Simulation summary

optPBE-vdW predicts that cubic Laves phase Ru₂La has a wavenumber of the lowest-lying optical phonon at the Brillouin zone centre (negative if imaginary) of -62.85 cm-1.
rVV10 gives TaWSe3Te (space group P3m1) (+3% shear strain between [0001] and [1-100]) a calculated E_gap of 0.00 eV.
rVV10 predicts that TiF (space group R3̄m, No. 166) (P = 6 GPa) has a V/N of 12.5 Å³/atom.
RS-DDH gives AlIn₂ScN₄ (space group Cmmm, No. 65) (P = 1.5 GPa) a calculated minimum direct band gap of 2.047 eV.
r²SCAN predicts that Pd₂Au₃ (space group I4/mmm, No. 139) has a formation energy per atom of -0.10 eV per atom.
In the lab, unstrained PbTe (Fm-3m) shows a volume of 33.73 Å³/atom (diffraction). r²SCAN+SOC predicts that rock-salt PbTe (space group Fm-3m) (+1.5% uniaxial strain along [110]) has a V/N of 34.9 Å³/atom.
r²SCAN predicts that LiO (space group P6̄m2, No. 187) ([0001]–[112̄0] shear strain: +3%) has an elastic strain energy of 0.238 meV atom⁻¹ and a stress in shear of 0.323 GPa.
HSE06+D3(BJ) gives ReMo₂SSe₅ (space group Cm, No. 8) (-0.8% (001) biaxial strain) a density of states within about 0.2 eV of the Fermi energy of 0.298 states/eV per atom, an elastic strain energy of 1.464 meV atom⁻¹ and a ⟨σ_∥⟩ (tension positive) of -1.676 GPa.